D0a TaNi3(100), film thickness 4.3 Å by LDA -> work function 5.0 eV
HfTiSi (Cmcm), (001) surface, 6.4 Å film by PBEsol -> work function 3.9 eV
TaVRu2(110) (P4/mmm), film thickness 6.2 Å by PBEsol -> work function 4.8 eV
AgIn (P-6m2), (11-20) surface, 9.5 Å film by PBE -> work function 4.0 eV
HfSiC2 (P63mc), (11-20) surface, 5.0 Å film by PBE -> work function 3.7 eV
TiZr2N3(10-10) (P-3m1), film thickness 8.3 Å by PBE -> work function 3.6 eV
gold(111) (Fm-3m), film thickness 7.1 Å by r2SCAN+D3(BJ) (remark: doubtful) -> work function 5.3 eV; vs experiment: work function 5.5 eV ((111) face, two-photon photoemission)
HgAg3 (Pm-3m), (111) surface, 7.1 Å film by LDA -> work function 4.8 eV
CoNiAl2(110) (P4/mmm), film thickness 4.1 Å by PBEsol -> work function 4.7 eV
Fe2Co(010) (Fmmm), film thickness 6.0 Å by PBEsol -> work function 5.0 eV
WMoGe2Si2(110) (C2/m), film thickness 12.2 Å by PBE -> work function 4.9 eV
WCrGe2Si2 (Amm2), (010) surface, 6.9 Å film by r²SCAN (remark: doubtful) -> work function 4.3 eV
hexagonal graphite (carbon), 2D slab, 3-layer stack by r2SCAN+rVV10 (remark: doubtful) -> work function 4.3 eV; vs experiment: C (graphene, P63/mmc): work function 4.6 eV (monolayer)
germanium(IV) oxide, film with its surfaces parallel to the (100) planes, about 11 Å thick, with tellurium in place of the outermost oxygen by PBE -> work function 5.4 eV
HfPdSi (Pnma), (010) surface, 7.7 Å film by AM05 -> work function 4.1 eV
AuCuSn2(010) (Imm2), film thickness 16.0 Å by LDA -> work function 4.5 eV
Co2Pd(100) (Immm), film thickness 3.9 Å by vdW-DF -> work function 4.2 eV
LiFeN(11-20) (P6_3mc), film thickness 4.4 Å by PW91 (remark: doubtful) -> work function 3.2 eV
magnesium germanium nitride(11-20) (R-3m), film thickness 4.4 Å by PBEsol -> work function 4.2 eV
rock-salt titanium(IV) carbide(001) (Fm-3m), film thickness 6.4 Å by revPBE -> work function 4.3 eV; vs experiment: work function 3.8 eV ((001) face, experiment quoted from Oshima et al.)
CaCo2P2(100) (I4/mmm), film thickness 5.8 Å by PBE -> work function 4.0 eV
delta′-dititanium nitride(001) (I4_1/amd), film thickness 11.0 Å by PBE -> work function 3.5 eV
TiAu2 (I4/mmm), (001) surface, 4.2 Å film by PBEsol -> work function 5.1 eV
B2 nickel monoaluminide(110), film thickness 12.3 Å by PBE -> work function 4.8 eV; vs experiment: work function 4.81 eV (CsCl structure (B2), (110) face, photoemission low-energy cutoff)